| compound | space group | theory | formation energy from the elements [eV/atom] | experimental value |
|---|---|---|---|---|
| cubic platinum monosilicide (PtSi) | P213 | r²SCAN | -0.5 | PtSi (Pnma): formation enthalpy -120 kJ/mol (298.15 K) |